PBEsol predicts that Cl substituting for Te (site 1 of 2) in Mg3STe2 (P3m1) (1 in 8) has a calculated widest gap in the density of states around E_F of 1.374 eV and a calculated gap between the highest occupied and lowest unoccupied levels of 0.000 eV.
HSEsol gives ordered In0.5Al0.5P0.5Sb0.5 (Pmm2) a calculated widest gap in the density of states around E_F of 0.831 eV and a calculated gap between the highest occupied and lowest unoccupied levels of 0.831 eV.
HSE06@PBE predicts that Hg2BaSi2Se7 (Pc) has a calculated widest gap in the density of states around E_F of 1.885 eV and a calculated gap between the highest occupied and lowest unoccupied levels of 1.885 eV.
PBEsol+D3(BJ) predicts that Hg substituting for Al in Ga3AlAsP2Sb (Aem2) (1 in 4) has a calculated widest gap in the density of states around E_F of 0.394 eV and a calculated gap between the highest occupied and lowest unoccupied levels of 0.000 eV.
PBEsol predicts that Cl on the Se site (6-fold site) in TiGd4O4Se4 (C2/m) (25% Cl) has a calculated widest gap in the density of states around E_F of 0.887 eV and a calculated gap between the highest occupied and lowest unoccupied levels of 0.000 eV. In experiments on undoped TiGd4O4Se4 (C2/m), the band gap is 0.38 eV (polycrystal, transport gap).
PBE0@PBE predicts that a neutral S vacancy defect (site 3 of 5) in ordered Hg0.4Zn0.6S (Cm) (30-atom cell) has a calculated widest gap in the density of states around E_F of 2.095 eV and a calculated gap between the highest occupied and lowest unoccupied levels of 2.095 eV.
mBJ gives Ge on the Si site (site 1 of 2) in ScSi2TaO8 (I-4m2) (1 in 6) a calculated widest gap in the density of states around E_F of 4.962 eV and a calculated gap between the highest occupied and lowest unoccupied levels of 4.962 eV.
PBE0@PBE gives ordered In0.5Ga0.5S0.5Se0.5 (P-3m1) a calculated widest gap in the density of states around E_F of 2.048 eV and a calculated gap between the highest occupied and lowest unoccupied levels of 2.048 eV.
PBE+D3 predicts that a neutral Zn-on-Se antisite in wurtzite ZnSe (P63mc) (36-atom cell) has a calculated widest gap in the density of states around E_F of 1.425 eV and a calculated gap between the highest occupied and lowest unoccupied levels of 0.000 eV. In the lab, undoped ZnSe (wurtzite, P63mc) shows a band gap of 2.8 eV (300 K, direct).
PBEsol predicts that BiScO3 (R3c) has a calculated widest gap in the density of states around E_F of 2.981 eV and a calculated gap between the highest occupied and lowest unoccupied levels of 2.981 eV.
PBE predicts that As on the Ge site (site 2 of 6) in ordered Ge0.6Si0.4 (P1) (1 in 18) has a calculated widest gap in the density of states around E_F of 0.458 eV and a calculated gap between the highest occupied and lowest unoccupied levels of 0.000 eV. Experimentally, Ge0.6Si0.4 (alloy, amorphous) has an optical gap of 1.53 eV (film, hydrogenated (about 10 at.% H), E04 gap (absorption 10^4 cm-1), photothermal deflection spectroscopy).
PBE0 predicts that Hf2ZrS6 (P-3m1) has a calculated widest gap in the density of states around E_F of 2.417 eV and a calculated gap between the highest occupied and lowest unoccupied levels of 2.417 eV.
PBE predicts that Zn on the Ga site in ordered Ga0.5Al0.5N (R3m) (1 in 7) (remark: doubtful: the moment doesn't fit the electron count, so bands are partly filled on this k-mesh) has a calculated widest gap in the density of states around E_F of 2.369 eV and a calculated gap between the highest occupied and lowest unoccupied levels of 0.000 eV.
r2SCAN gives Sn on the Al site (next to 4 As) in Al3PAs2 (I-4m2) (1 in 15) a calculated widest gap in the density of states around E_F of 1.744 eV and a calculated gap between the highest occupied and lowest unoccupied levels of 0.000 eV.
r2SCAN gives Sr on the Sc site in half-Heusler PdScSb (F-43m) (1 in 8) a calculated widest gap in the density of states around E_F of 0.395 eV and a calculated gap between the highest occupied and lowest unoccupied levels of 0.000 eV. Experimentally, undoped PdScSb (F-43m) has a band gap of 0.23 eV.
GFN1-xTB (tight binding) gives P on the Se site in 2H-tungsten(IV) selenide (P63/mmc) (1 in 16) a calculated widest gap in the density of states around E_F of 0.596 eV and a calculated gap between the highest occupied and lowest unoccupied levels of 0.000 eV. In the lab, undoped WSe2 (2H, P63/mmc) shows a band gap of 1.2 eV.